With WC, we obtain for a neutral O vacancy (site 3 of 4) in KLuW2O8 in C2/c (48-atom cell) a calculated widest gap near the Fermi level of 2.982 eV and a calculated gap between filled and empty levels of 0.461 eV.
Calculations on Pd(Mg) in wolframite-type magnesium molybdate in P2/c, monoclinic (on 1 of 4 sublattice sites) with OFR2 yield a calculated widest gap near the Fermi level of 0.380 eV and a calculated gap between filled and empty levels of 0.380 eV. Experiment gives MgMoO4 (C2/m) an optical gap of 4.97 eV (the energy at which the edge's Urbach tails converge, from 100 to 500 K, by optical absorption, on a single crystal).
Calculations on Zn3Mn3Ba3Se8S in Cm, monoclinic (far configuration) with PBEsol (remark: not the ground state) yield a calculated widest gap near the Fermi level of 0.256 eV and a calculated gap between filled and empty levels of 0.256 eV.
With HSE06, we obtain for Ti(Ta) in copper(II) tantalate (CuTa2O6) in P-1, triclinic (on 1 of 8 sublattice sites) (remark: not the ground state; doubtful) a calculated widest gap near the Fermi level of 1.953 eV. Experiment gives undoped CuTa2O6 (phase not stated) a band gap of 2.4 eV.
Calculations on Al(Ta) in M-type gadolinium tantalate in C2/c, monoclinic (on 1 of 4 sublattice sites) with HSE06 yield a calculated widest gap near the Fermi level of 4.212 eV, a calculated gap between filled and empty levels of 1.105 eV, a net spin moment of the cell of 26 μB and a largest spin moment on one atom of 6.938 μB.
With HSE06, we obtain for Br(S) (site 3 of 3) in SnAgLa3S7 in P63, hexagonal (on 1 of 28 sublattice sites) (remark: doubtful: a missing or small moment may come from starting with too little spin, or none) a calculated widest gap near the Fermi level of 2.493 eV and a calculated gap between filled and empty levels of 0.000 eV.
Calculations on Zn(Al) in Al2GaP2Sb in I-4m2, tetragonal (on 1 of 10 sublattice sites) with r²SCAN+D3(BJ)-ATM (remark: doubtful) yield a calculated widest gap near the Fermi level of 0.801 eV.
Calculations on neutral V(Sr) in strontium stannate (SrSnO3) in P21/m, monoclinic (supercell of 30 atoms) with DD-r²SCANH (remark: doubtful) yield a calculated widest gap near the Fermi level of 2.794 eV. In experiments on undoped SrSnO3 (perovskite, Pnma), the optical gap is 4.06 eV.